Simulation summary

Within HSE06, Y8Fe [No. 189] is found to have a density of states within about 0.2 eV of the Fermi level of 0.559 states/eV per atom, a spin polarisation near the Fermi level of 41.49 % and a largest spin moment on one atom of 2.600 μB.
Pd2B [No. 58] (+2.25% biaxial strain in the (001) plane) was studied in SCAN, where its density of states within about 0.2 eV of the Fermi level equals 0.266 states/eV per atom.
Within WC, SrAg6Si2 [No. 123] (on the lattice of CaAg6Si2) is found to have a density of states within about 0.2 eV of the Fermi level of 0.299 states/eV per atom.
Within HSE06, Ba2NiAg3Si2 [No. 156] (at 6 GPa) is found to have a density of states within about 0.2 eV of the Fermi level of 0.308 states/eV per atom.
Within EV93, AlB4NP4 [R3m] (at 10 GPa) is found to have a density of states within about 0.2 eV of the Fermi level of 0.181 states/eV per atom.
Within PBEsol, Ca2Ir4InGe3 [No. 115] is found to have a density of states within about 0.2 eV of the Fermi level of 0.440 states/eV per atom, a shear modulus (Hill average) of 40.68 GPa, a Young's modulus (Hill average) of 111.4 GPa, an elastic constant C11 of 183.6 GPa, an elastic constant C12 of 107.7 GPa and an elastic constant C13 of 123.1 GPa.
Within WC, Ba6CdBiSb [No. 174] is found to have a density of states within about 0.2 eV of the Fermi level of 0.686 states/eV per atom.
GaBiS4 [No. 65] was studied in SCAN+rVV10, where its density of states within about 0.2 eV of the Fermi level equals 0.591 states/eV per atom.
ThCr2Si2-type BaPd2As2 (at 1.5 GPa) was studied in OFR2, where its density of states within about 0.2 eV of the Fermi level equals 0.440 states/eV per atom.
Within r²SCAN, NiAgCu6 [No. 10] (at 5 GPa) is found to have a density of states within about 0.2 eV of the Fermi level of 0.340 states/eV per atom.
Within r²SCAN, Ga2NAs [R3m] is found to have a density of states within about 0.2 eV of the Fermi level of 0.110 states/eV per atom.
Within rev-vdW-DF2, FeAl [No. 221] (+1.6% biaxial strain in the (111) plane, other dimensions held) is found to have a density of states within about 0.2 eV of the Fermi level of 1.180 states/eV per atom, a mean Fermi velocity of 2.974 10⁵ m/s, a spin polarisation near the Fermi level of -73.10 %, a largest spin moment on one atom of 0.689 μB, an energy relative to the unstrained cell of 8.164 meV/atom and a mean in-plane stress, positive in tension of 6.737 GPa. As measured, unstrained FeAl (Pm-3m) has an ordered moment of 0 μB (for Fe).
Within PBEsol, SrPtGa2Si [I4mm] (at 10 GPa) is found to have a density of states within about 0.2 eV of the Fermi level of 0.367 states/eV per atom.
Within vdW-DF2, Nb2Ag [No. 129] is found to have a density of states within about 0.2 eV of the Fermi level of 0.917 states/eV per atom.
Within r²SCAN, hcp Cu [No. 194] is found to have a density of states within about 0.2 eV of the Fermi level of 0.309 states/eV per atom and a mean Fermi velocity of 10.08 10⁵ m/s.
WTa5Ti2 [P-4m2] was studied in PBEsol, where its density of states within about 0.2 eV of the Fermi level equals 1.003 states/eV per atom, its shear modulus (Hill average) equals 57.80 GPa, its Young's modulus (Hill average) equals 158.1 GPa, its elastic constant C11 equals 296.3 GPa, its elastic constant C12 equals 140.3 GPa and its elastic constant C13 equals 156.7 GPa.